Compound	Symmetry	System	Functional	Remark	Result	experimental value
Ni<sub>2</sub>B	I4/mcm	N on the B site (N<sub>B</sub>), 1/8 substitution	r2SCAN+rVV10	-	substitution energy 2.91 eV	-
Zn<sub>2</sub>CdO<sub>3</sub>	P6<sub>3</sub>mc	neutral missing Zn atom (V<sub>Zn</sub>) (site 1 of 2), 48-atom cell, chemical potentials of the pure elements	MACE-MPA-0 (machine-learned potential)	-	defect formation energy 4.50 eV	-
Zn<sub>2</sub>Mg<sub>3</sub>CdO<sub>6</sub>	P1	-	LDA	doubtful: it includes the strain energy of another functional's geometry	energy of mixing from CdZn5O6 and CdMg5O6 in the R3 structure -1.864 meV/atom	-
GeBiSbTe4	R3m, #160	isolated sheet, 1 layer thick	rev-vdW-DF2	doubtful	electron affinity 5.02 eV	-
PbCoNb	F-43m	-	LDA	doubtful: it includes the strain energy of another functional's geometry	energy of formation -0.06 eV per atom	-
Co<sub>4</sub>Fe(110) surface	I4/mmm	6.9 Å thick layer	revPBE	-	work function 4.16 eV	-
orthorhombic MgGeN<sub>2</sub>(100) surface	Pna2<sub>1</sub>	5.6 Å thick layer	GGA-PBE	-	calculated smallest direct gap 1.536 eV	MgGeN2 (Pna21): band gap = 4.28 eV (film, optical transmittance)
rock-salt CaSe	Fm-3m	(110) surface, 10.4 Å film	PBE0@PBE	-	calculated smallest direct gap 3.519 eV	bulk CaSe (NaCl structure, Fm-3m): smallest direct gap = 4.9 eV (2 K, at X)
beta-Co(111) surface	-	8.0 Å thick layer	GGA-PBE	doubtful: it includes the strain energy of another functional's geometry	surface energy 2.05 J/m²	Co (Fm-3m): mean surface energy = 2.282 J/m² (high temperature, near melting point)
InScYN<sub>3</sub>	I4mm	Al on the Sc site (Al<sub>Sc</sub>), 1/5 substitution	GGA-PBEsol	-	calculated widest gap near the Fermi level 0.966 eV; calculated gap between filled and empty levels 0.966 eV	-
TiSSe	-	2D form	GGA-PBEsol	-	lattice constant a 3.361 Å; mean distance to the nearest neighbour 2.461 Å; height between the outermost atoms 3.112 Å; mean distance from Se to its 3 nearest neighbours 2.577 Å	-
WP2	Cmc21	-	WC	-	density of states within about 0.4 eV of the Fermi level 0.187 states/eV per atom	-
TaSi<sub>2</sub>	P3<sub>1</sub>12	Nb on the Ta site (Nb<sub>Ta</sub>), 1/9 substitution	PET-OMat-S (machine-learned potential)	-	substitution energy -0.24 eV	-
L10 PdPt	P4/mmm	-	GGA-PBEsol	-	density of states within about 0.2 eV of the Fermi level 1.790 states/eV per atom; mean Fermi velocity 3.434 10⁵ m/s	-
ordered Cd<sub>0.5</sub>Zn<sub>0.5</sub>O	-	(11-20)-oriented film, thickness: approx. 8 Å, indexing: ordered cell, substitution: Sn for outermost Cd	GGA-PBE	-	ionization potential 5.36 eV	-
SnGe<sub>2</sub>	C2/m	-	GGA-PBE	-	volume 27.9 Å³ per atom	-
AuS(10-10) surface	P6<sub>3</sub>mc	13.2 Å thick layer	GGA-PBEsol	-	mean distance to the nearest neighbour 2.369 Å; distance between the film's outermost nuclei 11.34 Å; shortest distance between two atoms 2.321 Å	-
SnGeBi4Te8	C2/m	sheet, 2 layers	rev-vdW-DF2	-	electron affinity 4.52 eV	-
Al(110) surface	-	8.5 Å thick layer	GGA-PBE	-	work function 3.91 eV	work function = 4.3 eV (fcc, (110) face, ultraviolet photoemission)
SnSiGe	Cm	-	r²SCAN	doubtful: it includes the strain energy of another functional's geometry	energy of formation 0.09 eV per atom	-
WNbSe<sub>3</sub>Te	P3m1	-	r2SCAN+D3(BJ)	doubtful: the average over energy may be far from the value at the Fermi level itself, and can even change the other way	density of states within about 0.4 eV of the Fermi level 0.423 states/eV per atom	-
TiNi martensite	-	-	CHGNet 0.3.0 (machine-learned potential)	-	volume 13.6 Å³ per atom	volume = 13.64 Å³/atom (diffraction)
BaSr	Cmmm	-	GGA-PBEsol	-	volume 54.4 Å³ per atom	-
Cu<sub>2</sub>NiPt(110) surface	Pmm2	4.2 Å thick layer	GGA-PBEsol	-	work function 5.34 eV	-
ZrYbSi<sub>2</sub>(010) surface	Amm2	6.1 Å thick layer	MACE-MPA-0 (machine-learned potential)	-	surface energy 1.53 J/m²	-
NiCuS<sub>2</sub>	P3m1	Pt on the Ni site (Pt<sub>Ni</sub>) (site 3 of 3), 1/9 substitution	PET-OMat-S (machine-learned potential)	-	substitution energy 0.40 eV	-
ordered Hf<sub>0.5</sub>Zr<sub>0.5</sub>N(010) surface	C2/m	8.0 Å thick layer	GGA-PBEsol	-	surface energy 3.03 J/m²	-
AuNa<sub>3</sub>S<sub>2</sub>	R-3c	Zn on the Au site (Zn<sub>Au</sub>), 1/4 substitution	GGA-PBEsol	-	lattice constant a 7.647 Å; lattice constant c 16.67 Å; change in volume per atom 1.738 %	-
L10 CuNi(110) surface	-	3.5 Å thick layer	GGA-PBEsol	-	work function 5.06 eV	-
Ga<sub>3</sub>Te<sub>2</sub>Se	C2/m	Fe on the Ga site (Fe<sub>Ga</sub>) (next to 1 Ga, 2 Se and 1 Te), 1/18 substitution	PBE+D3(BJ)	-	lattice constant a 17.31 Å; lattice constant b 4.008 Å; lattice constant c 10.17 Å; mean distance from the doped site to its 4 nearest neighbours 2.482 Å; change in volume per atom -0.770 %	-
NiPdCo	P3m1	-	LDA	-	density of states within about 0.4 eV of the Fermi level 1.199 states/eV per atom; spin polarisation near the Fermi level -65.42 %; largest spin moment on one atom 1.850 μB	-
Cd3 S1 Se1 Te1	Imm2, No. 44	-	MACE-MPA-0 (machine-learned potential)	-	volume 30.8 Å³ per atom	-